DFT results

LDA predicts that a neutral P-on-Ga antisite (site 2 of 4) in Al2Ga4P3As3 [P1] (36-atom cell, from the pure elements) (remark: doubtful: it includes the strain energy of another functional's geometry) has a formation energy of 2.5 eV.

Measurements on ZrSi2 (Cmcm) find a volume of 16.79 Å³/atom (diffraction). PET-OMAD-S (machine-learned potential) gives ZrSi<sub>2</sub> [Fddd] a volume per atom of 16 Å³ per atom.

PBE gives the (10-10) surface plane of NiAs-type NiBi (3.6 Å thick) (remark: doubtful: it includes the strain energy of another functional's geometry) a surface energy σ of 0.6 J/m2.

r²SCAN gives Ti substituting for Hf (next to 3 C and 3 N) in Hf2ZrCN2 [P3m1] (1 in 8) an energy of substitution of 0.3 eV.

r2SCAN+rVV10 gives a neutral Al vacancy defect (Vac<sub>Al</sub>) (14-fold site) in Al<sub>3</sub>CoRu<sub>2</sub> [Cmmm] (24 atoms/cell) (remark: doubtful) an average DOS within approximately ±0.4 eV of the Fermi level of 0.777 states/eV per atom.

PBE predicts that CoPdGe2 [P21] has an average DOS within approximately ±0.2 eV of the Fermi level of 0.512 states/eV per atom.

PBEsol predicts that a P atom occupying a S lattice site (P<sub>S</sub>) in a sheet of MoS<sub>2</sub> (x_P = 7.14%) has a total spin moment per cell of 0.989 μ_B and a maximum local spin moment of 0.096 μ_B.

SevenNet-0+D3(BJ) (machine-learned potential) gives a neutral O vacancy defect (Vac<sub>O</sub>) (site 1 of 4) in Sn<sub>3</sub>GeO<sub>8</sub> [Pmmm] (24-atom simulation cell, with respect to the elemental phases) a formation energy of 3.9 eV.

PBEsol gives the (100) surface plane of CoIr<sub>2</sub> [Immm] (4.0 Å thick) an average DOS within approximately ±0.2 eV of the Fermi level of 1.662 states/eV per atom, a spin polarization near the Fermi level of 7.16 % and a maximum local spin moment of 1.708 μ_B.

TPSS gives a neutral Sb-on-As antisite in In4P2AsSb [Pm] (32-atom cell, from the pure elements) (remark: doubtful: it includes the strain energy of another functional's geometry) a formation energy of 0.6 eV.

In experiments on the (110) surface of GaSb (F-43m), the electron affinity is 4.06 eV (single crystal, (110) face, photoelectric threshold minus gap). PBE predicts that the (110) surface of zinc-blende GaSb [F-43m] (11.0 Å film) has a conduction band minimum below the vacuum level of 4.1 eV.

PBEsol predicts that a Cl atom occupying a Se lattice site (Cl<sub>Se</sub>) (next to 6 Pb) in Pb<sub>3</sub>SnSe<sub>4</sub> [Pm-3m] (x_Cl = 25%) has an a-axis lattice constant of 6.082 Å, a mean distance between the dopant and its 6 nearest neighbours of 3.041 Å and a relative change in mean atomic volume of 0.713 %.

MACE-MPA-0 (machine-learned potential) gives AgCu<sub>3</sub>SO [R3m] (remark: doubtful: it relaxed to a cell whose proportions differ from the given one's by over 8%) a ΔH<sub>f</sub> of -0.3 eV per atom.

LDA predicts that Zn<sub>2</sub>NiMn [P4/mmm] has an elastic stiffness constant C<sub>12</sub> of 73.25 GPa, an elastic stiffness constant C<sub>13</sub> of 159.6 GPa, an elastic stiffness constant C<sub>33</sub> of 185.6 GPa, an elastic stiffness constant C<sub>44</sub> of 131.2 GPa and a maximum local spin moment of 2.391 μ_B.

PBEsol predicts that the (11-20) surface plane of VHfN<sub>2</sub> [P-6m2] (8.9 Å thick) has a work function Φ of 2.9 eV.

MACE-MPA-0 (machine-learned potential) gives the (11-20) surface of CrNbC2 [P-6m2] (7.3 Å film) a surface energy σ of 2.1 J/m2.

EAM (force field) gives the (010) surface plane of NiPtCo [Imm2] (9.1 Å thick) a surface energy σ of 2.4 J/m2.

PBEsol gives the (100) surface of La4N3H3 [P2/m] (18.0 Å film) a calculated E<sub>g</sub> of 1.3 eV.

PBEsol gives the (100) surface plane of BiAgOTe [P4/nmm] (6.1 Å thick) (remark: doubtful) a work function Φ of 3.7 eV.

HSE06@PBE gives the (110) surface plane of Al<sub>2</sub>Ga<sub>2</sub>PN<sub>3</sub> [Fmm2] (9.5 Å thick) a calculated E<sub>g</sub> of 1.7 eV.

In experiments on Li (P63/mmc), the volume is 21.34 Å³/atom (78 K, diffraction). MEAM (force field) gives hexagonal close-packed Li a volume per atom of 21 Å³ per atom.

LDA predicts that the (010) surface of TiNbMo2 [Imm2] (4.4 Å film) has a work function Φ of 4.2 eV.

PBEsol predicts that the (001) surface of rock-salt LuS [Fm-3m] (15.9 Å film) (remark: doubtful: the k-mesh, or the interpolation on it, may be too coarse) has an average DOS within approximately ±0.2 eV of the Fermi level of 0.353 states/eV per atom.

CHGNet 0.3.0+D3(BJ) (machine-learned potential) predicts that a free-standing 2D crystal of ZrHfS<sub>4</sub> [C2/m] (1-layer-thick film) has an energy of cleavage of 0.4 J/m2.